* (10-10) wurtzite GaP surface (P63mc), 10.1 Å thick film: HSE06@PBE computed VBM–CBM gap 2.21 eV; vs measured: GaP (wurtzite, P63mc): band gap 2.13 eV (nanostructure, 4 K)